Calculated properties

| Compound | Symmetry | measured | Method | Volume per atom [A^3/atom] |
|---|---|---|---|---|
| CuBaSb | #109 | - | r²SCAN+rVV10 | 28.5 |
| B19 PdTi | #51 | PdTi (Pm-3m): volume 16.08 Å³/atom (diffraction) | DFT (r2SCAN) | 15.5 |
| Ca6Mg2P | Fm-3m | - | DFT (r2SCAN) | 35.6 |
| IrTa₃N | #63 | - | DFT (r2SCAN) | 14.5 |